Formula; Space group; Theory; Bulk modulus [GPa]; experiment
W4Fe4Si3As; P-43m; r²SCAN; 248; -
Si3PS; C2/m; r2SCAN+rVV10; 40; -
VH; Cccm; r²SCAN; 118; -
PbPtO2; Imma; r²SCAN; 104; -
ZnSi3P2; C2; LAK; 92; -
KGaSn7; P-43m; r2SCAN+rVV10; 41; -
AgVP2O7; P2_1/c; r2SCAN+U; 95; -
MoSi2-type FeAl2; I4/mmm; r²SCAN; 126; -
NaMnO2; C2/c; r²SCAN; 117; -
AlBO3; P2_1/c; r²SCAN; 247; AlBO3 (R-3c): bulk modulus 207.2 GPa (synchrotron powder XRD in a diamond anvil cell at room temperature)
Tl5Y3S12; C2/m; r²SCAN; 38; -
Hf4Pd; I4/mmm; PBEsol; 123; -
CuV12O30; C2/m; r²SCAN; 72; -
CoNi3Si2; Pmn21; r²SCAN; 218; -
Pt2VGa; I4/mmm; r²SCAN; 208; -
Zn2GaMoO5; R3m; r2SCAN+U; 180; -
Sr3MnO4; Pmn2_1; r²SCAN; 94; -
Tl2HgGeTe4; I-42m; r2SCAN+rVV10; 28; -
Li2CaC4; Pnma; r²SCAN; 51; -
MnGaAlTe3Se; Pmn2_1; r2SCAN+rVV10; 36; -
LaCrCoSi2; P4/nmm; PBEsol; 121; -
zincblende GaBi; F-43m; r2SCAN+rVV10; 45; -
MgNi4Zn3; I4/mmm; r²SCAN; 150; -
CdTeO2F2; Cmcm; r²SCAN; 55; -